{"formula": "NaSrCu2F7", "sg": "C2/c, No. 15", "xc": "r2SCAN", "largest atomic moment [μB]": 0.76, "magnetisation [T]": 0.00, "lead of parallel spins over the best other order [meV per magnetic atom]": -10}
{"formula": "CaCoTc2O6", "sg": "Pc, No. 7", "xc": "r²SCAN+U", "largest atomic moment [μB]": 2.55, "magnetisation [T]": 0.32, "lead of parallel spins over the best other order [meV per magnetic atom]": -154}
{"formula": "Hf4Fe2In3Sn2", "sg": "P2/m, No. 10", "xc": "r2SCAN", "largest atomic moment [μB]": 1.58, "magnetisation [T]": 0.00, "size of the spin polarisation at Fermi level [%]": 0.0, "lead of parallel spins over the best other order [meV per magnetic atom]": -7}
{"formula": "CrSe2", "sg": "Pnnm, No. 58", "xc": "r2SCAN", "largest atomic moment [μB]": 2.63, "magnetisation [T]": 0.41, "size of the spin polarisation at Fermi level [%]": 41, "lead of parallel spins over the best other order [meV per magnetic atom]": 51}
{"formula": "RbCoAlAs2", "sg": "P42/mmc, No. 131", "xc": "r²SCAN+rVV10", "largest atomic moment [μB]": 1.97, "magnetisation [T]": 0.00, "lead of parallel spins over the best other order [meV per magnetic atom]": -152}
{"formula": "BaCuMnO3", "sg": "C2/c, No. 15", "xc": "r2SCAN", "largest atomic moment [μB]": 3.13, "magnetisation [T]": 0.00, "lead of parallel spins over the best other order [meV per magnetic atom]": -17}
{"formula": "Mn3Co4Rh2Ge3", "sg": "P-3m1, No. 164", "xc": "r2SCAN", "largest atomic moment [μB]": 3.40, "magnetisation [T]": 1.19, "size of the spin polarisation at Fermi level [%]": 69, "lead of parallel spins over the best other order [meV per magnetic atom]": 65}
{"formula": "MnRuAs", "sg": "P-62m, No. 189", "xc": "r²SCAN+rVV10", "largest atomic moment [μB]": 3.88, "magnetisation [T]": 1.09, "size of the spin polarisation at Fermi level [%]": 53, "lead of parallel spins over the best other order [meV per magnetic atom]": 93, "experiment": "saturation moment per atom 1.3 μB (Fe2P type)"}
{"formula": "double perovskite LiLa2RuO6", "xc": "PBEsol", "largest atomic moment [μB]": 1.38, "magnetisation [T]": 0.00, "lead of parallel spins over the best other order [meV per magnetic atom]": -41, "experiment": "ordered moment 2.2 μB (powder, for Ru, neutron diffraction)"}
{"formula": "Cs2NiPdF6", "sg": "P4/mmm, No. 123", "xc": "r²SCAN+U", "largest atomic moment [μB]": 1.72, "magnetisation [T]": 0.00, "lead of parallel spins over the best other order [meV per magnetic atom]": -166}
{"formula": "FeNi3Al2Si2", "sg": "P1, No. 1", "xc": "r2SCAN", "largest atomic moment [μB]": 0.95, "magnetisation [T]": 0.00, "size of the spin polarisation at Fermi level [%]": 0.0, "lead of parallel spins over the best other order [meV per magnetic atom]": -8}
{"formula": "MnNi2Be2", "sg": "P4/mmm, No. 123", "xc": "r2SCAN", "largest atomic moment [μB]": 3.44, "magnetisation [T]": 0.00, "size of the spin polarisation at Fermi level [%]": 0.0, "lead of parallel spins over the best other order [meV per magnetic atom]": -86}